Computed values

AmO₂F₂ (R-3m, rhombohedral) / r2SCAN+rVV10 / m_h* (ab plane) 11 mₑ
K₃NaCe₃S₈ (R-3m, rhombohedral) / HSE06 / calculated smallest direct gap 2.01 eV / calculated band gap including spin-orbit coupling 1.84 eV / calculated min. direct gap (incl. SOC) 1.89 eV
IrAu2Zn8 (Immm) / r2SCAN / bulk modulus K 123 GPa
Ra₂TaMoO₆ (Fm-3m, cubic) / r2SCAN+U / electric field gradient V_zz at Mo -0.103 ×10²¹ V/m² / EFG asymmetry parameter η at the Mo site 0.00 / abs(C_Q) for Mo 0.055 MHz / highest ν_NQR(Mo) 0.017 MHz / electric field gradient V_zz at O 4.13 ×10²¹ V/m² / EFG asymmetry parameter η at the O site 0.04
Mg2Ag5Ga4 (Immm) / r2SCAN / nearest-neighbour bond length d(Ag–Ga) 2.59 Å / nearest-neighbour bond length d(Mg–Ga) 2.87 Å
HfZr₂NiRh₂Al₃ (Amm2, orthorhombic) / r2SCAN / stiffness matrix element C44 71.3 GPa / stiffness matrix element C55 89.5 GPa / stiffness matrix element C66 94.9 GPa
CuCdPu2O8 (Cmmm) / r2SCAN+U / calculated band gap E_g 1.05 eV
C8H10O3 (P21) / r2SCAN / r2SCAN band gap without spin-orbit coupling 2.49 eV
HgAs2Cl6 (C2/c) / r2SCAN+rVV10 / average QTAIM charge of Hg 0.17 e / average QTAIM charge of As 1.32 e / average QTAIM charge of Cl -0.47 e
CaLaCuSi3 (Fmmm) / r2SCAN / 400–700 nm absorption cross section per volume of a sphere in water in the small-particle limit 13 μm²/μm³ / 700–1350 nm absorption cross section per volume of a sphere in water in the small-particle limit 5.5 μm²/μm³
ordered Sn₀.₈Ge₀.₂Te (R-3m, rhombohedral) / r2SCAN+rVV10 / modulus of rigidity (G) 34.7 GPa / elastic modulus 83.9 GPa / Poisson's ratio 0.21 / density ρ 6.44 g/cm³ / bulk modulus −V(∂P/∂V) 47.8 GPa / Ranganathan–Ostoja-Starzewski anisotropy index 2.1; vs experiment: Sn0.8Ge0.2Te (alloy, Fm-3m): bulk modulus = 36.89 GPa (diamond-anvil synchrotron X-ray diffraction at room temperature)
Rb₂VSeS₂ (C2/m, monoclinic) / r2SCAN+rVV10 shifted to the HSE06 gap / calculated absorption onset relative to the band gap 0.18 eV / optical absorption edge at 10 μm⁻¹ (direct transitions only) 3.33 eV / optical absorption coefficient for vertical transitions at a wavelength of 589 nm 0.00 per μm / maximum theoretical PV efficiency for a 0.5-micrometer-thick absorber (direct absorption only) 13.4 %
K3Sc3HfS8 (R-3m) / r2SCAN shifted to the HSE06 gap / real part of the refractive index at 589 nm with the electric field perpendicular to c 2.53 / refractive index at 589 nm for light polarized along c 2.26
ordered LaIn₀.₈Ga₀.₂ (P4/mmm, tetragonal) / r2SCAN / spectral extent of optical hyperbolicity 0.00 eV / mean ε2 over 800–2500 nm (interband only, no Drude term) 41
SrRu₃Sn₆ (Cmcm, orthorhombic) / r2SCAN / mean Bader atomic volume of strontium 21.6 Å^3 / mean Bader atomic volume of ruthenium 19.2 Å^3 / mean Bader atomic volume of tin 25.7 Å^3
MgTaRh₂ (P4/mmm, tetragonal) / r2SCAN (remark: elastically unstable) / density ρ 10.9 g/cm³
Ba₂CoMnAl₂F₁₄ (C2/c, monoclinic) / r2SCAN+U / depth of the opposite-spin VBM below the overall VBM 0.94 eV / opposite-spin conduction band edge above the CBM 1.62 eV
C₂₆H₃₂Cd₂N₆O₁₂ (P-1, triclinic) / r2SCAN+rVV10 / mean atomic volume 9.1 Å³/atom
LaAu₂InGe (P4/nmm, tetragonal) / r2SCAN / bulk modulus K 93 GPa
Ta₅Nb₄Fe (P4/mmm, tetragonal) / r2SCAN / mean Bader atomic volume of tantalum 18.1 Å^3 / mean Bader atomic volume of niobium 16.9 Å^3 / mean Bader atomic volume of iron 15.2 Å^3
Fe₂AlGe (P4/mmm, tetragonal) / r2SCAN / density ρ 7.14 g/cm³
HfMnB₄ (Pbam, orthorhombic) / r2SCAN / N(E_F) with SOC 0.23 per eV per atom / E_coh with spin-orbit coupling 6.34 eV/atom
Cu₃TiSe₄ (P-43m, cubic) / r2SCAN / modulus of rigidity (G) 15.1 GPa / elastic modulus 39.0 GPa / Poisson's ratio 0.29 / density ρ 5.16 g/cm³ / bulk modulus −V(∂P/∂V) 31.6 GPa / Ranganathan–Ostoja-Starzewski anisotropy index 0.75
Ba₂Sr₅B₄S₁₃ (C2/c, monoclinic) / r2SCAN / stiffness matrix element C44 19.4 GPa / stiffness matrix element C55 26.6 GPa / stiffness matrix element C66 20.0 GPa / stiffness matrix element C15 -3.7 GPa / stiffness matrix element C25 0.6 GPa / stiffness matrix element C35 4.2 GPa
ordered Sr₁.₅Ca₀.₅Ge (Ibam, orthorhombic) / r2SCAN / mean atomic volume 34.2 Å³/atom
KNO₃-IV / r2SCAN / formation energy -1.04 eV/atom; vs experiment: formation enthalpy = -492.5 kJ/mol (298 K)
RhPt₂Cu (R-3m, rhombohedral) / r2SCAN / mean combined spin moment of each Rh atom and the polarization it induces 0.97 μB
Cu₅Ge₂ (R3m, rhombohedral) / r2SCAN / lightness (L*) 70 / CIELAB red-green coordinate a* 20 / b* -14 / C* 24
CsYZnCl6 (P312) / r2SCAN with spin–orbit coupling / spin-orbit-induced spin splitting in the valence band 12 meV / valence-band spin-splitting constant 0.10 eV Å / conduction band spin-splitting energy 0.00 meV
La₅Nb₂O₁₂ (C2/m, monoclinic) / r2SCAN / electric field gradient V_zz at Nb -7.97 ×10²¹ V/m² / EFG asymmetry parameter η at the Nb site 0.29 / abs(C_Q) for Nb 61.7 MHz / highest ν_NQR(Nb) 10.2 MHz
C₂₂H₂₈CoN₂O₁₀ (P-1, triclinic) / r2SCAN+rVV10 / mean combined spin moment of each Co atom and the polarization it induces 3 μB
Hg2TlBr (Cmcm) / r2SCAN+rVV10 / ρλ figure of merit along the worst transport axis 271 ×10⁻¹⁶ Ω m²